When Sb₄Te₄SeS (P2/m) is calculated with r²SCAN+rVV10, the calculated E_gap is 0.2 eV. When Cd₂Ca₃P₄ (C2/m) is calculated with PBEsol, the bulk modulus B is 58 GPa. We ran r2SCAN on K3RbGe2As4 (Cm) and found that its calculated E_gap is 1.1 eV. When YClBr₂ (C2/m) ((001) in-plane biaxial strain of +0.75%) is calculated with HSE06+D3, the maximum first-shell Y–neighbour separation r_max is 2.799 Å and the strain perpendicular to the (001) plane is -0.280 %. We ran r2SCAN on rutile GeO₂ (P4₂/mnm) ((110)-plane biaxial strain: +2%, cell clamped out of plane) and found that its strain energy per atom is 15.17 meV/atom and its half-trace of the in-plane stress tensor (compression negative) is 13.07 GPa. We ran r2SCAN on InGa2P3 (I-4m2) (-1.5% biaxial strain in the (001) plane) and found that its lattice parameter a is 3.892 Å, its cell length c is 17.12 Å, its mass density is 4.447 g cm⁻³, its mean nearest-neighbour distance is 2.388 Å, its shortest Ga nearest-neighbour distance is 2.361 Å and its maximum first-shell Ga–neighbour separation r_max is 2.369 Å. We ran M11 on KBC (P6₃/mmc) and found that its calculated E_g^dir is 5.426 eV. We ran PET-OMat-S (machine-learned potential) on MgO (P3m1) and found that its mean atomic volume is 12 A^3/atom. Measurements on MgO (Fm-3m) find a volume of 9.34 Å³/atom (diffraction). When Sn₂BeMgP₄ (I4̄) is calculated with PET-OMAD-S (machine-learned potential), the C44 is 42.02 GPa, the Poisson's ratio ν_H in the Hill approximation is 0.291, the aggregate compressional wave velocity V_P is 5.397 km/s, the isotropic aggregate V_S is 2.930 km/s and the elastic-constant Debye temperature T_D is 347.3 K. When Ga₃InAsSb₃ (P3m1) is calculated with r2SCAN, the mass density is 5.496 g cm⁻³, the mean nearest-neighbour distance is 2.612 Å, the lattice parameter a is 4.317 Å, the cell length c is 14.30 Å and the average As-site bond length (4 nearest neighbors) is 2.567 Å. When spinel Ti₂MgO₄ is calculated with GFN1-xTB (tight binding), the mean atomic volume is 9 A^3/atom. We ran PET-MAD-S 1.6 (machine-learned potential) on HfSn2 (I4/mcm) (remark: without LO-TO splitting) and found that its maximum zone-center phonon frequency (no LO-TO splitting) is 196 1/cm. We ran r2SCAN on PbSi₃Ge₄ (R3m) ((0001) in-plane biaxial strain of -2.25%) and found that its strain perpendicular to the (0001) plane is 1.265 %. When Al₃InSbAs₃ (P3m1) is calculated with PBEsol, the mean atomic volume is 26 A^3/atom. When Al₆Pt₄RhIr (I4/mmm) is calculated with r2SCAN, the average DOS within approximately ±0.4 eV of the Fermi level is 0.288 states/eV per atom. When ThCs₂Br₅I (I4mm) (+0.8% axial strain in the [100] direction) is calculated with r²SCAN+rVV10, the calculated E_g^dir is 4.108 eV. When Al₂GaP₃ (Immm) is calculated with LDA, the average DOS within approximately ±0.2 eV of the Fermi level is 0.430 states/eV per atom. We ran PBEsol on ZnLaSbN (R3m) and found that its wavenumber of the lowest-lying optical phonon at the Brillouin zone centre (negative if imaginary) is 77.36 1/cm. When Na2AuBr (Fm-3m) is calculated with PBEsol (remark: without LO-TO splitting), the maximum zone-center phonon frequency (no LO-TO splitting) is 149 1/cm. We ran vdW-DF3-opt1 on Zn₄BeSeTe₄ (Imm2) ((001)-plane biaxial strain: +1.5%, cell clamped out of plane) and found that its calculated E_g^dir is 1.204 eV. When OsFeC₈O₈ (C2/m) is calculated with r2SCAN (remark: doubtful: it includes the strain energy of another functional's geometry), the mixing energy relative to OsC₄O₄ and FeC₄O₄ in the Ibam structure is -0.098 meV/atom. We ran GLLB-SC on BeZn5Se6 (P3m1) and found that its electron effective mass m* is 0.14 m₀. We ran r2SCAN on Sn3SbO4F3 (R3) and found that its ε_s is 18. When Al₅Rh₄Ru (P4/mmm) is calculated with HSE06 (remark: doubtful: it includes the strain energy of another functional's geometry), the E_form is -1.3 eV/atom.